Computed values

We ran r2SCAN on Fe2Pd5Pt2 (space group Cm) and found that its largest atomic moment is 3.53 μB, its magnetisation is 0.82 T, its size of the spin polarisation at Fermi level is 38 % and its lead of parallel spins over the best other order is 46 meV per magnetic atom.
When SnB4O7 (space group P-1) is calculated with HSE06, the calculated band gap is 4.32 eV.
We ran r2SCAN+U on strontium nickel oxide (SrNi₄O₈) (space group #166) and found that its magnetic moment is 0.00 μB per atom.
When HfTi₂Sn₃B₂O₉N₂ (space group #143) is calculated with r2SCAN, the volume is 16.0 Å³ per atom.
When GeS (space group #148) is calculated with HSE06, the calculated band gap is 1.05 eV. When GeS (Pnma) is measured, the band gap is 1.59 eV (single crystal, room-temperature absorption).
We ran r2SCAN on the (2-11) surface plane of scandium titanium niobium oxide (Sc₆TiNb₅O₂₄) (space group #2) (on: anion) and found that its adsorption energy of H on an anion is -2.80 eV.
When magnesium boride (MgB₄) (space group #12) is calculated with r2SCAN+rVV10, the bulk modulus is 167 GPa.
When the Mg-Cu-In compound Mg₂CuIn₈ (space group #123) is calculated with r2SCAN, the formation energy is -0.04 eV per atom.
We ran r2SCAN+U on iron oxide (Fe₁₃O₂₀) (space group #88) and found that its largest atomic moment is 3.85 μB, its magnetisation is 0.45 T, its size of the spin polarisation at Fermi level is 100 % and its lead of parallel spins over the best other order is -268.1 meV per magnetic atom.
When Li₂SrGeS₄ (space group #121) is calculated with r2SCAN, the density is 2.98 g/cm³, the energy above competing phases is -40 meV/atom and the cohesive energy is 4.02 eV/atom. As measured, it has a density of 3.027 g/cm³ (tetragonal, calculated from X-ray cell).
We ran r2SCAN on lanthanum ruthenium rhodium silicide (La₁₀Ru₇Rh₃Si₁₀) (space group #115) and found that its magnetic moment is 0.00 μB per atom.
We ran r2SCAN+rVV10 on SrTeSe3 (space group P212121) and found that its magnetic moment is 0.00 μB per atom.
We ran r2SCAN on the (221) surface plane of Cu₂ZnSiTeSe₃ (space group #8) and found that its surface energy is 0.42 J/m².
We ran HSE06 on ordered Hf₀.₅Zr₀.₅O₂ (space group #14) and found that its calculated band gap is 5.35 eV.
When a neutral vacancy on the Cd sublattice (V_Cd) in cesium cadmium sulfide (Cs₂Cd₃S₄) (space group #72) (cadmium-rich environment) is calculated with r2SCAN, the formation energy is 2.06 eV.
We ran r2SCAN on osmium aluminum silicide (Os₂Al₂Si) (space group #139) and found that its shear modulus is 106 GPa and its Young's modulus is 276 GPa.